Calculated properties

With GGA-PBEsol, we obtain for BeAg2GeSe4 in I-4 (remark: without LO-TO splitting) an ω_max(Γ) of 476 cm⁻¹.
With HSE, we obtain for BaAu2Ga2 in I4/mmm, tetragonal (uniaxial strain ∥ [001]: +2.25%) (remark: without LO-TO splitting) an ω_max(Γ) of 159 cm⁻¹.
Calculations on Ca2Au2AsBi in P3m1, trigonal with optB88-vdW (remark: without LO-TO splitting) yield an ω_max(Γ) of 201 cm⁻¹.
With MACE-MPA-0 (machine-learned potential), we obtain for ordered Mg0.25Cd0.25Zn0.5Se0.5S0.5 in C2, monoclinic ((001) in-plane biaxial strain of -2.25%, no out-of-plane cell relaxation) (remark: without LO-TO splitting) an ω_max(Γ) of 349 cm⁻¹.
Calculations on NiPtCu8 in P4/m, tetragonal (-0.8% (001) biaxial strain) with PET-MAD-S 1.6 (machine-learned potential) (remark: without LO-TO splitting) yield an ω_max(Γ) of 244 cm⁻¹.
Calculations on Al5AsSb4 in I-4m2 with GGA-PBEsol (remark: without LO-TO splitting) yield an ω_max(Γ) of 343 cm⁻¹.
Calculations on TaMoIr2 in I-4m2 with GGA-PBEsol (remark: without LO-TO splitting) yield an ω_max(Γ) of 206 cm⁻¹.
With SevenNet-0+D3(BJ) (machine-learned potential), we obtain for NaPdO6Br in P312, trigonal (remark: without LO-TO splitting) an ω_max(Γ) of 616 cm⁻¹.
Calculations on TlNbOBr4 in C2, monoclinic (+1.8% [010]/[100] shear strain) with rVV10 (remark: without LO-TO splitting) yield an ω_max(Γ) of 645 cm⁻¹.
With PET-OMAD-S (machine-learned potential), we obtain for InAl2P2Sb in P3m1, trigonal (remark: without LO-TO splitting) an ω_max(Γ) of 408 cm⁻¹.
With r²SCAN, we obtain for MnFe3 in P63/mmc (remark: without LO-TO splitting) an ω_max(Γ) of 294 cm⁻¹.
With GGA-PBEsol, we obtain for Sc4S4TeSe in Imm2 (remark: without LO-TO splitting) an ω_max(Γ) of 371 cm⁻¹.
With r²SCAN, we obtain for wurtzite InP (uniaxial strain ∥ [1-100]: -0.75%) (remark: without LO-TO splitting) an ω_max(Γ) of 333 cm⁻¹. When unstrained InP (zinc blende, F-43m) is measured, the highest zone-centre phonon is 305 cm⁻¹ (single crystal, 300 K, Raman scattering).
With r²SCAN, we obtain for chalcopyrite ZnSnN2 (+1% (001) biaxial strain) (remark: without LO-TO splitting) an ω_max(Γ) of 654 cm⁻¹.
Calculations on ordered BaRhSi1.5Ge1.5 in C2, monoclinic with r²SCAN (remark: without LO-TO splitting) yield an ω_max(Γ) of 329 cm⁻¹.
With GFN1-xTB (tight binding), we obtain for Ga6P2As3Sb in P-4m2, tetragonal (+2% (001) biaxial strain) (remark: without LO-TO splitting) an ω_max(Γ) of 306 cm⁻¹.
With LDA, we obtain for MgHg3S4 in P-43m (remark: without LO-TO splitting) an ω_max(Γ) of 343 cm⁻¹.
Calculations on Hf2NbC3 in P-3m1 (+0.8% uniaxial strain along [0001]) with MACE-MPA-0 (machine-learned potential) (remark: without LO-TO splitting) yield an ω_max(Γ) of 633 cm⁻¹.
With HSE12, we obtain for MgIn2ZrN4 in I-42m, tetragonal (remark: without LO-TO splitting) an ω_max(Γ) of 714 cm⁻¹.
Calculations on anti-NiAs-type NbN (+1% (11-20) biaxial strain) with PET-OMat-S (machine-learned potential) (remark: without LO-TO splitting) yield an ω_max(Γ) of 628 cm⁻¹.
With GGA-PBEsol, we obtain for Ba2SSe in P4/mmm (remark: without LO-TO splitting) an ω_max(Γ) of 144 cm⁻¹.
With optB88-vdW, we obtain for ordered ZnS0.25Te0.75 in P3m1, trigonal (remark: without LO-TO splitting) an ω_max(Γ) of 299 cm⁻¹.
Calculations on Ru2Al3 in I4/mmm, tetragonal (uniaxial strain ∥ [100]: -2%) with HSE (remark: without LO-TO splitting) yield an ω_max(Γ) of 419 cm⁻¹.
With GGA-PBEsol, we obtain for Pb6SSe5 in C2/m (+1% biaxial strain in the (100) plane) (remark: without LO-TO splitting) an ω_max(Γ) of 165 cm⁻¹.